Calculated properties

Within BEEF-vdW, cubic ZnCa3O in Pm-3m is found to have a mean atomic volume of 23 Å³ per atom.

orthorhombic Hg3Ni6V2Ta in Cmmm was studied in r²SCAN+rVV10, where its mean atomic volume equals 14 Å³ per atom.

monoclinic HgLi2SiS3Se in Cm (Cm ordering, 67% unlike pairs) was studied in GGA-PBEsol, where its mean atomic volume equals 21 Å³ per atom.

Experimentally, SbGaCl6 (P21/c) has a volume of 29.48 Å³/atom (diffraction). Within GGA-PBEsol, rhombohedral SbGaCl6 in R-3 is found to have a mean atomic volume of 24 Å³ per atom.

Measurements on CoRb2F6 (Fm-3m) find a volume of 16.82 Å³/atom (diffraction). Within GGA-PBEsol, cubic CoRb2F6 in Fm-3m (remark: doubtful) is found to have a mean atomic volume of 17 Å³ per atom.

In experiments on unstrained NbTe2 (C2/m), the volume is 26.20 Å³/atom (diffraction). Within HSE06+D3(BJ), hexagonal NbTe2 (niobium ditelluride) in P-6m2 (uniaxial strain ε = -2% along [1-100]) is found to have a mean atomic volume of 24 Å³ per atom.

orthorhombic Cu5Co9 in Amm2 (+1.2% equibiaxial strain in (001)) was studied in MEAM (force field), where its mean atomic volume equals 12 Å³ per atom.

As measured, unstrained CaTiO3 (I4/mcm) has a volume of 11.76 Å³/atom (298 K, diffraction). Within HSE, tetragonal calcium titanate perovskite (uniaxial strain ε = -2.25% along [001]) is found to have a mean atomic volume of 11 Å³ per atom.

Experiment gives unstrained Mo2Y5O12 (C2/m) a volume of 13.10 Å³/atom (diffraction). monoclinic Mo2Y5O12 in C2/m (uniaxial strain ε = -1.5% along [100]) was studied in r²SCAN, where its mean atomic volume equals 13 Å³ per atom.

tetragonal Ag2SrS2 in I41/amd (uniaxial strain ε = +0.75% along [100]) was studied in HSE, where its mean atomic volume equals 24 Å³ per atom.

Within GGA-PBEsol, tetragonal Bi2Ca2KCs in P4mm is found to have a mean atomic volume of 42 Å³ per atom.

Within PET-MAD-S 1.6 (machine-learned potential), orthorhombic KAsS3 in Immm is found to have a mean atomic volume of 28 Å³ per atom.

Within r²SCAN, monoclinic Ga2AlTi6N3 in C2/m is found to have a mean atomic volume of 13 Å³ per atom.

Within GGA-PBEsol, cubic Ga2Co21B6 in Fm-3m is found to have a mean atomic volume of 10 Å³ per atom.

Within r²SCAN, Co4Ga3Sn in P4/mmm (-0.75% uniaxial strain along [100]) is found to have a mean atomic volume of 12 Å³ per atom.

Within r²SCAN, cubic Ga4As3Bi in P-43m is found to have a mean atomic volume of 25 Å³ per atom.

tetragonal Pd5MnSi in P4/mmm (+3.6% equibiaxial strain in (001)) was studied in GGA-PBEsol, where its mean atomic volume equals 15 Å³ per atom.

Within HSE06+D3, monoclinic C2N4O4Te3 in C2/c is found to have a mean atomic volume of 19 Å³ per atom.

Within r²SCAN+D3(BJ), monoclinic SOI2 in P21/c (pressure: 1 GPa) is found to have a mean atomic volume of 28 Å³ per atom.

trigonal CrLiTe2 in P-3m1 was studied in WC, where its mean atomic volume equals 22 Å³ per atom.

Experiment gives unstrained ZnGeAs2 (I-42d) a volume of 22.40 Å³/atom (diffraction). chalcopyrite zinc germanium arsenide (uniaxial strain ε = +1.6% along [100]) was studied in MACE-MPA-0 (machine-learned potential), where its mean atomic volume equals 24 Å³ per atom.

Within HSE06+D3, hexagonal MoW2Se6 in P-6m2 (+0.75% equibiaxial strain in (0001)) is found to have a mean atomic volume of 21 Å³ per atom.

In the lab, CuAl2O4 (Fd-3m) at ambient pressure shows a volume of 9.33 Å³/atom (diffraction). Within GGA-PBEsol, copper aluminate spinel (pressure: 9 GPa) is found to have a mean atomic volume of 9 Å³ per atom.

Within vdW-DF2, trigonal IrTeBr in P3m1 is found to have a mean atomic volume of 29 Å³ per atom.

Within GGA-PBEsol, monoclinic PtNiNa4Se4 in Cm is found to have a mean atomic volume of 22 Å³ per atom.

trigonal Sn2V3TiGe2 in P3m1 was studied in r²SCAN (remark: doubtful), where its mean atomic volume equals 18 Å³ per atom.

Ag2ZnS2 in P21/c was studied in GGA-PBEsol, where its mean atomic volume equals 18 Å³ per atom.

In experiments on C2H4O2SSe (Pc), the volume is 11.87 Å³/atom (173 K, diffraction). monoclinic C2H4O2SSe in Pc was studied in rVV10, where its mean atomic volume equals 12 Å³ per atom.

tetragonal NiRh4Hf3 in P4/mmm was studied in r²SCAN, where its mean atomic volume equals 16 Å³ per atom.

trigonal Ga2Mg2S5 in P-3m1 was studied in rev-vdW-DF2, where its mean atomic volume equals 20 Å³ per atom.

Ti3AlC2 in P63/mmc (-1% biaxial strain in the (11-20) plane) was studied in GGA-PBEsol, where its mean atomic volume equals 12 Å³ per atom.

Experimentally, SrMnO3 (P63/mmc) has a volume of 11.64 Å³/atom (diffraction). Within HISS, rhombohedral SrMnO3 (strontium manganite) in R-3c (remark: not the ground state; doubtful) is found to have a mean atomic volume of 11 Å³ per atom.